crystal; space group; system; theory; remark; result; measured
Nb2CN; P3m1; +3% biaxial strain in the (0001) plane, other dimensions held; GGA-PBEsol; -; "DOS within ~0.2 eV of EF 0.710 states/eV per atom; average in-plane stress (tensile positive) 11.08 GPa"; -
C54-titanium disilicide; -; -1.5% uniaxial strain along [001]; LDA; -; DOS within ~0.2 eV of EF 0.363 states/eV per atom; -
Hf7Sr; Pmm2; -; WC; -; DOS within ~0.2 eV of EF 0.857 states/eV per atom; -
δ-Ni3Sb; -; +2% uniaxial strain along [001], other dimensions held; GGA-PBE; -; "DOS within ~0.2 eV of EF 0.794 states/eV per atom; energy difference ΔE with respect to the unstrained lattice 3.372 meV/atom; uniaxial stress (+ tensile, − compressive) 4.178 GPa"; -
TaRuSr2O6; P4/mmm; +0.8% biaxial strain in the (001) plane; SCAN; -; "DOS within ~0.2 eV of EF 0.197 states/eV per atom; spin polarization ratio near the Fermi energy -83.43 %; largest local magnetic moment (spin contribution) 0.780 μ_B"; -
ReSnS4; P-6m2; -; GGA-PBE; -; DOS within ~0.2 eV of EF 0.381 states/eV per atom; -
Nb2CSn MAX phase; -; -; r²SCAN; -; DOS within ~0.2 eV of EF 0.415 states/eV per atom; -
B20 manganese silicide; P2_13; -0.5% biaxial strain in the (001) plane; LDA; -; "DOS within ~0.2 eV of EF 0.879 states/eV per atom; spin polarization ratio near the Fermi energy -18.93 %; largest local magnetic moment (spin contribution) 0.777 μ_B"; unstrained MnSi (cubic B20, P213): ordered moment = 0.4 μB (for Mn, 0 K)
Pd3Pt3Fe2; Cmmm; at 20 GPa; PW91; -; "DOS within ~0.2 eV of EF 1.117 states/eV per atom; spin polarization ratio near the Fermi energy -42.12 %; largest local magnetic moment (spin contribution) 3.062 μ_B"; -
Ga3InTe4; P3m1; -; LDA; -; DOS within ~0.2 eV of EF 0.019 states/eV per atom; -
Eu2HgIn; Fm-3m; -; GGA-PBE; doubtful; "DOS within ~0.2 eV of EF 1.559 states/eV per atom; spin polarization ratio near the Fermi energy 55.00 %"; -
CdHgSeTe; P4/mmm; -; GGA-PBEsol; -; DOS within ~0.2 eV of EF 0.373 states/eV per atom; -
AsSbSeTe2; Imm2; -; r2SCAN+D3(BJ); -; DOS within ~0.2 eV of EF 0.576 states/eV per atom; -
CdNiMn2; P4/mmm; on the lattice of Mn2NiAg; LDA; -; "DOS within ~0.2 eV of EF 1.223 states/eV per atom; mean carrier speed at the Fermi energy 2.397 10⁵ m/s; spin polarization ratio near the Fermi energy -50.34 %; largest local magnetic moment (spin contribution) 3.073 μ_B"; -
dipotassium hexachlorotungstate; Fm-3m; +1% biaxial strain in the (001) plane; LDA; -; DOS within ~0.2 eV of EF 1.101 states/eV per atom; -
PbSn2Si; R3m; +2% uniaxial strain along [0001]; PBEsol+D3; -; DOS within ~0.2 eV of EF 0.134 states/eV per atom; -
CuAl2Co5; P3m1; -; r²SCAN; -; "DOS within ~0.2 eV of EF 0.666 states/eV per atom; spin polarization ratio near the Fermi energy -54.53 %; largest local magnetic moment (spin contribution) 1.918 μ_B"; -
Sn2Ni2Cu3Ag; Amm2; -; LDA; -; DOS within ~0.2 eV of EF 0.461 states/eV per atom; -
GaNi2EuSi; I4mm; -; GGA-PBE; doubtful; "DOS within ~0.2 eV of EF 1.255 states/eV per atom; spin polarization ratio near the Fermi energy 45.05 %"; -
hafnium(IV) telluride; P-3m1; -; PBE+D3(BJ); -; "DOS within ~0.2 eV of EF 0.294 states/eV per atom; mean carrier speed at the Fermi energy 5.091 10⁵ m/s"; -
Co3Fe3Si2; R3m; +0.5% biaxial strain in the (0001) plane; LDA; -; "DOS within ~0.2 eV of EF 0.794 states/eV per atom; spin polarization ratio near the Fermi energy -35.27 %; largest local magnetic moment (spin contribution) 2.496 μ_B; energy difference ΔE with respect to the unstrained lattice 0.759 meV/atom; average in-plane stress (tensile positive) 2.525 GPa"; -
InAuO2; P4mm; -; GGA-PBE; -; "DOS within ~0.2 eV of EF 0.474 states/eV per atom; mean carrier speed at the Fermi energy 5.135 10⁵ m/s"; -
ScSi3; Pm-3m; -; LDA; doubtful; "DOS within ~0.2 eV of EF 0.435 states/eV per atom; mean carrier speed at the Fermi energy 6.980 10⁵ m/s"; -
CoRu2Ta; P4/mmm; -; GGA-PBE; -; "DOS within ~0.2 eV of EF 1.154 states/eV per atom; mean carrier speed at the Fermi energy 3.761 10⁵ m/s"; -
NbTaB2; Amm2; +1.5% shear strain between [001] and [100]; AM05; -; "DOS within ~0.2 eV of EF 0.220 states/eV per atom; mean carrier speed at the Fermi energy 6.146 10⁵ m/s"; -
MoZrLi2O4; P-6m2; -; GGA-PBE; -; DOS within ~0.2 eV of EF 0.640 states/eV per atom; -
Nb2GaLiO6; Pmm2; at 8 GPa; LDA; -; DOS within ~0.2 eV of EF 0.396 states/eV per atom; -
Ga2InN2As; P3m1; -2% biaxial strain in the (11-20) plane; GGA-PBEsol; -; "DOS within ~0.2 eV of EF 0.112 states/eV per atom; energy difference ΔE with respect to the unstrained lattice 8.671 meV/atom; average in-plane stress (tensile positive) -4.397 GPa"; -
Pd3Cu; Cmmm; +1.6% biaxial strain in the (001) plane; rSCAN; -; "DOS within ~0.2 eV of EF 1.032 states/eV per atom; mean carrier speed at the Fermi energy 3.550 10⁵ m/s"; -
delta-WN; P-6m2; +5.4% shear strain between [11-20] and [0001]; GGA-PBEsol; -; "DOS within ~0.2 eV of EF 0.515 states/eV per atom; mean carrier speed at the Fermi energy 6.822 10⁵ m/s; energy difference ΔE with respect to the unstrained lattice 11.86 meV/atom; shearing stress 6.748 GPa"; -
SnAl; P-6m2; -1.5% uniaxial strain along [0001]; WC; -; DOS within ~0.2 eV of EF 0.396 states/eV per atom; -
Sr2HgH6; I4/mmm; -; AM05; -; DOS within ~0.2 eV of EF 0.041 states/eV per atom; -